mBJ gives monoclinic ScCu₂GaO₄ in C2/m an average electron effective mass of 0.62 m₀.

SevenNet-l3i5 (machine-learned potential) predicts that cubic strontium tin oxide in Pm-3m (at 12 GPa) has a cell volume per atom of 12.9 A^3/atom. Measurements on SrSnO3 (Pnma) at ambient pressure find a volume of 13.07 Å³/atom (diffraction).

PET-OMat-S (machine-learned potential) predicts that orthorhombic AlMoCo₂ in Cmmm has a cell volume per atom of 12.5 A^3/atom.

DFT (PBEsol) predicts that monoclinic Sc₃In₃AlN₇ in Cm (+3% biaxial strain in the (001) plane) has an average electron effective mass of 0.19 m₀.

PET-OMat-S (machine-learned potential) predicts that TaNbN2 in Pm has a lowest optical-branch frequency at the BZ center (negative for an imaginary mode) of 106.2 1/cm.

rigid-ion Morse (force field) predicts that rhombohedral barium metatitanate (-3% biaxial strain in the (0001) plane) (remark: doubtful) has a cell volume per atom of 12.2 A^3/atom. As measured, unstrained BaTiO3 (R3m) has a volume of 12.85 Å³/atom (diffraction).

DFT (PBEsol) predicts that a two-dimensional structure of Se₃Br has a work function Φ of 5.27 eV.

MACE-MPA-0 (machine-learned potential) predicts that rhombohedral Sc₃GaO₆ in R32 (R32 order with 38% unlike pairs) has a ΔE vs. R3 order of 0.316 meV/atom.

DFT (PBE) predicts that tetragonal In₂Ga₂Al₃As₇ in I-4m2 (on the lattice of In2Ga2Al3P7) has an average electron effective mass of 0.11 m₀.

DFT (LDA) predicts that orthorhombic PtPdSi₂ in Pmn2₁ (-1.6% biaxial strain in the (001) plane) has an average DOS within approximately ±0.2 eV of the Fermi level of 0.238 states/eV per atom, a strain energy of 6.509 meV/atom and a mean in-plane stress σ_∥ (positive = tensile) of -4.551 GPa.

PBE+D4 predicts that zabuyelite (dilithium carbonate) (-0.75% biaxial strain in the (100) plane) has an average electron effective mass of 2.08 m₀.

PET-OMat-S (machine-learned potential) predicts that Au2Ga3AlP6 in Cm has a Hill-averaged shear modulus G_H of 25.38 GPa, a modulus of elasticity (Hill average) of 68.01 GPa, a Voigt-Reuss-Hill Poisson ratio ν_VRH of 0.340, an isotropic aggregate V_P of 4.405 km/s, a polycrystalline shear wave velocity of 2.170 km/s and a Debye characteristic temperature from elastic data of 263.1 K.

DFT (LDA) gives Sc2InAlN4 in Pmmm (at 5 GPa) a cell volume per atom of 10.4 A^3/atom.

DFT (PBEsol) predicts that monoclinic V₃Hf₂Ta₃C₈ in Pm (+3% biaxial strain in the (100) plane) has a cell volume per atom of 11.1 A^3/atom.

DFT (r2SCAN) predicts that tetragonal hafnium(IV) oxide has a total (electronic + ionic) dielectric constant of 126.9. Experimentally, HfO2 (phase not stated) has a static permittivity of 25 (gate dielectric).

DFT (PBEsol) predicts that CrTiCN in Cm (+1.2% shear strain between [001] and [010]) has a mean nearest-neighbour distance of 2.051 Å, a smallest first-neighbour distance of titanium of 2.083 Å and a distance from titanium to the furthest atom in its first coordination sphere of 2.116 Å.

DFT (LDA) gives tetragonal CsRb₃Cl₂Br₂ in I4/mmm an E_form of -2.06 eV per atom.

DFT (LDA) predicts that monoclinic Ti₂Sn₂S₅Te₃ in Pm (-1.2% biaxial strain in the (001) plane) has an average DOS within approximately ±0.4 eV of the Fermi level of 0.365 states/eV per atom.

r²SCAN+rVV10 predicts that a two-dimensional structure of WSeTe (-2.4% biaxial strain in its plane) has an electron affinity χ of 3.49 eV.

DFT (r2SCAN) predicts that hexagonal LaFe₅ in P6/mmm has a cell volume per atom of 15.9 A^3/atom.

DFT (PBE) gives rhombohedral ordered Sc₀.₅Al₀.₅N in R-3m a cell volume per atom of 10.0 A^3/atom.

PBE+U gives Sr2GdAs6 in P21/c a magnetization M of 0.85 μB per atom.

DFT (PBEsol) predicts that schreibersite (triiron phosphide) (+0.5% uniaxial strain along [001]) has a cell volume per atom of 10.7 A^3/atom.

DFT (PBE) gives antifluorite Mg2Sn in Fm-3m (at 3 GPa) (remark: doubtful) an average DOS within approximately ±0.2 eV of the Fermi level of 0.073 states/eV per atom.

DFT (PBE) gives rhombohedral Nb₅C₂N₃ in R-3m (-1% biaxial strain in the (10-10) plane) a strain energy of 3.779 meV/atom and a mean in-plane stress σ_∥ (positive = tensile) of -5.453 GPa.

DFT (PBEsol) predicts that SrAg2ZrSn2 in R3m (-1.6% biaxial strain in the (0001) plane) has a cell volume per atom of 24.5 A^3/atom.

DFT (PBEsol) gives LaAg2 in Imma a distance from lanthanum to the furthest atom in its first coordination sphere of 3.630 Å.

rVV10 predicts that TiMoS2Se2 in P3m1 (+3% biaxial strain in the (0001) plane) (remark: doubtful) has an average DOS within approximately ±0.2 eV of the Fermi level of 0.249 states/eV per atom.

DFT (PBEsol) predicts that trigonal AlVC₂ in P3m1 (+1% uniaxial strain along [0001]) has a magnetization M of 0.02 μB per atom.

PBE+D3(BJ) predicts that monoclinic TaW₃S₈ in Cm (+1% biaxial strain in the (100) plane) (remark: doubtful) has an average DOS within approximately ±0.4 eV of the Fermi level of 0.223 states/eV per atom.

DFT (LDA) predicts that monoclinic RhCu₃Al₈ in C2 (-2.4% biaxial strain in the (001) plane) has a cell volume per atom of 14.1 A^3/atom.

PBEsol+D4 gives trigonal tellurium (-3% uniaxial strain along [1-100]) (remark: without LO-TO splitting) a highest-frequency Γ mode without LO–TO splitting of 126 1/cm. When unstrained Te (P3221) is measured, the highest zone-centre phonon is 142 cm⁻¹ (Raman).